| formula | space group | case | method | remark | highest phonon wavenumber at q = 0 (without LO–TO splitting) [1/cm] | lab value |
|---|---|---|---|---|---|---|
| RbH | P63/mmc | - | MS2 | without LO-TO splitting | 542 | - |
| alpha-Ta2C | P-3m1, no. 164 | +2% (0001) biaxial strain | PBE | without LO-TO splitting | 618 | - |
| NaCl-type YbS | - | - | PET-OMat-S (machine-learned potential) | without LO-TO splitting | 270 | zone-centre TO phonon 195 cm⁻¹ (300 K) |
| cubic BAs | F-43m | - | r²SCAN+D3(BJ)-ATM | without LO-TO splitting | 703 | highest zone-centre phonon 698 cm⁻¹ (zinc blende, single crystal, 294 K, Raman spectroscopy) |
| ZrO2 | P42/nmc | +1.2% uniaxial strain along [001] | RPBE | without LO-TO splitting | 612 | unstrained ZrO2 (tetragonal, P42/nmc): highest zone-centre phonon 648 cm⁻¹ (powder, Raman spectroscopy) |
| α-quartz SiO2 | - | under uniaxial strain of +1% in the [1-100] direction | non-SCC DFTB (tight binding) | without LO-TO splitting | 1182 | unstrained SiO2 (P3221): highest zone-centre phonon 1157 cm⁻¹ (1.5 K, infrared reflectivity fit) |
| HfSi3C2Ge2 | Cm, no. 8 | - | PET-MAD-S 1.6 (machine-learned potential) | without LO-TO splitting | 885 | - |
| Sb2S3 | Pnma, no. 62 | under uniaxial strain of +1.5% in the [010] direction | PBE+D3(BJ) | without LO-TO splitting | 323 | - |
| NaCl-type CsI | - | -3% (001) biaxial strain | PBEsol | without LO-TO splitting | 78 | unstrained CsI (Pm-3m): highest zone-centre phonon 63.7 cm⁻¹ (give or take 1.7) |
| GaAlNP | Pmm2 | - | SevenNet-0 (machine-learned potential) | without LO-TO splitting | 527 | - |
| rock-salt HfC | - | under biaxial strain of +1% in the (001) plane, other dimensions fixed | PBE | without LO-TO splitting | 426 | - |
| ScAgBr4 | P2/m | - | PBE+D3(BJ) | without LO-TO splitting | 261 | - |
| ordered AlAs0.5Sb0.5 | R3m, no. 160 | sheared by +2.4% between the [0001] and [1-100] axes | PBEsol | without LO-TO splitting | 355 | - |
| GaBP2 | R3m, no. 160 | - | r2SCAN | without LO-TO splitting | 729 | - |
| ordered Ge0.125Si0.875 | P-43m, no. 215 | -2.4% (001) biaxial strain | GFN1-xTB (tight binding) | without LO-TO splitting | 463 | - |
| Pt2CuAl6 | I4/mmm, no. 139 | -0.75% (001) biaxial strain | PBE | without LO-TO splitting | 309 | - |
| AuPdIn | F-43m, no. 216 | - | PBEsol | without LO-TO splitting | 162 | - |
| rock-salt SrS | Fm-3m | - | PBE | without LO-TO splitting | 174 | zone-centre TO phonon 194 cm⁻¹ (NaCl type) |
| AgBiO2 | R-3m | - | PBE | without LO-TO splitting | 358 | - |
| beta-Pd3Mg | - | - | LDA | without LO-TO splitting | 278 | - |
| ordered Si0.5Ge0.5 | Pm, no. 6 | under uniaxial strain of -1% in the [001] direction | Tersoff (force field) | without LO-TO splitting | 507 | Si0.5Ge0.5 (diamond-type random alloy, Fd-3m): highest zone-centre phonon 490 cm⁻¹ (film, 300 K, Raman scattering) |
| RuCoVSi6 | P3m1, no. 156 | - | PET-OMat-S (machine-learned potential) | without LO-TO splitting | 389 | - |
| La2MnCoPb2 | P-4m2, no. 115 | - | MACE-MPA-0 (machine-learned potential) | without LO-TO splitting | 174 | - |
| ZnGeN2 | R-3m | - | PBE+D3(BJ) | without LO-TO splitting | 623 | ZnGeN2 (Pna21): highest zone-centre phonon 785.9 cm⁻¹ (single crystal, polarized micro-Raman) |
| Al3P2As | P3m1, no. 156 | under uniaxial strain of +1.5% in the [0001] direction | SevenNet-0 (machine-learned potential) | without LO-TO splitting | 395 | - |
| LaScNb2O8 | I-4, no. 82 | - | SevenNet-l3i5+D3(BJ) (machine-learned potential) | without LO-TO splitting | 767 | - |
| Ti2AlN3 | P6_3mc, no. 186 | - | PBE | without LO-TO splitting | 693 | - |
| Rb4PtPdC4 | P-3m1 | - | PBEsol | without LO-TO splitting | 1825 | - |
| ordered Ge0.2Si0.8C | R3m, no. 160 | - | PBE | without LO-TO splitting | 899 | - |
| Ca2TiPbO6 | Fm-3m | - | SevenNet-0 (machine-learned potential) | without LO-TO splitting | 849 | - |
| ordered In0.5Ga0.5Sb | P3m1, no. 156 | - | SevenNet-0 (machine-learned potential) | without LO-TO splitting | 171 | - |
| ordered Ga0.5Al0.5N | P3m1, no. 156 | under uniaxial strain of -1.5% in the [1-100] direction, other dimensions fixed | MACE-MPA-0 (machine-learned potential) | without LO-TO splitting | 709 | - |